| Crystal | Symmetry | Case | Functional | V/N [A^3/atom] | experimental value |
|---|---|---|---|---|---|
| spinel Cr2S4Zn | Fd-3m | biaxial ε∥ = -0.8%, (001) plane | PBE | 17.9 | unstrained Cr2S4Zn (Fd-3m): volume 17.72 Å³/atom (diffraction) |
| rhombohedral ordered CoGe0.25Si0.75 | R3 | - | GFN1-xTB (tight binding) | 11.6 | - |
| orthorhombic Co2PdPt | Cmmm | AFM, alternating (100) planes | PBE | 13.4 | - |
| tetragonal Ga2NSb | P-4m2 | - | PET-OMat-S (machine-learned potential) | 19.6 | - |
| cubic InTi | Pm-3m | - | PET-OMat-S (machine-learned potential) | 19.3 | - |
| rhombohedral B2NP | R3m | Pm ordering, 50% unlike pairs | PET-OMat-S (machine-learned potential) | 8.8 | - |
| rhombohedral CoPd | R-3m | biaxial ε∥ = -1.5%, (10-10) plane | PBE | 13.2 | - |
| cubic CaRuO3 | Pm-3m | - | PBEsol | 11.6 | CaRuO3 (Pnma): volume 11.29 Å³/atom (diffraction) |
| L10 NiFe | P4/mmm | - | PBE | 11.5 | volume 11.49 Å³/atom (diffraction) |
| otavite (CCdO3) | - | - | PET-OMat-S (machine-learned potential) | 12.1 | volume 11.39 Å³/atom (diffraction) |
| CsCl-type AgLa | Pm-3m | - | LDA | 25.5 | volume 26.58 Å³/atom (diffraction) |
| Y3ScO6 | R3 | - | PBE | 14.0 | - |
| monoclinic FeO5PbV | C2/m | - | PBE+U | 14.8 | - |
| beta-brass (CuZn) | - | - | r2SCAN | 12.5 | volume 12.77 Å³/atom (diffraction) |
| Sr2HfSnO6 | Fm-3m | at 6 GPa | PET-MAD-S 1.6 (machine-learned potential) | 13.2 | - |
| tetragonal CdLaO4Sc | I4mm | - | PBEsol | 14.2 | - |
| Ta5NbC6 | C2/m | - | PBEsol | 11.0 | - |
| trigonal ordered In0.5Ga0.5Se | P3m1 | - | PET-OMAD-S+D3(BJ) (machine-learned potential) | 25.2 | - |
| rocksalt SY | Fm-3m | - | PBE | 21.1 | volume 20.65 Å³/atom (diffraction) |
| GeFe2O4 | Fd-3m | - | PET-OMat-S (machine-learned potential) | 11.1 | volume 10.63 Å³/atom (diffraction) |
| monoclinic S2SeZn3 | Cm | Cm site ordering | PET-OMAD-S (machine-learned potential) | 20.2 | - |
| orthorhombic ordered Hf0.25Zr0.5Ti0.25O2 | C222 | biaxial ε∥ = +1.2%, (001) plane | PBEsol | 13.5 | - |
| triclinic ordered LiAlSi0.5Ge1.5O6 | P1 | uniaxial strain ε = +1.6% along [100] | rigid-ion Morse (force field) | 10.7 | - |
| hexagonal AgNiRu6 | P-6m2 | - | PBEsol | 13.4 | - |